DFT results

cubic Ba2LaSbO6 in #225 was studied in PBEsol (remark: without LO-TO splitting), where its highest optical phonon frequency at Γ equals 736 cm-1.
Within rVV10, alpha-arsenic(III) telluride in #12 (biaxially strained by +2% in the (001) plane) (remark: without LO-TO splitting) is found to have a highest optical phonon frequency at Γ of 180 cm-1. Experiment gives unstrained As2Te3 (alpha, monoclinic, C2/m) a highest zone-centre phonon of 200 cm⁻¹ (powder, 300 K, Raman spectroscopy).
Within PBEsol, Li2Mg2SbP in P4mm (remark: without LO-TO splitting) is found to have a highest optical phonon frequency at Γ of 370 cm-1.
Within SOGGA, CaSn2Bi in P4/mmm (remark: without LO-TO splitting) is found to have a highest optical phonon frequency at Γ of 180 cm-1.
tetragonal germanium phosphide was studied in r²SCAN (remark: without LO-TO splitting), where its highest optical phonon frequency at Γ equals 335 cm-1. Experimentally, GeP (C2/m) has a highest zone-centre phonon of 375 cm⁻¹ (single crystal, polarised Raman).
Within r²SCAN, InGa3As3Sb in Pm (remark: without LO-TO splitting) is found to have a highest optical phonon frequency at Γ of 247 cm-1.
trigonal ordered In0.5Ga0.5Sb in #156 was studied in PBEsol (remark: without LO-TO splitting), where its highest optical phonon frequency at Γ equals 209 cm-1.
Within PET-OMat-S (machine-learned potential), InGa3P2Bi2 in Pm (remark: without LO-TO splitting) is found to have a highest optical phonon frequency at Γ of 305 cm-1.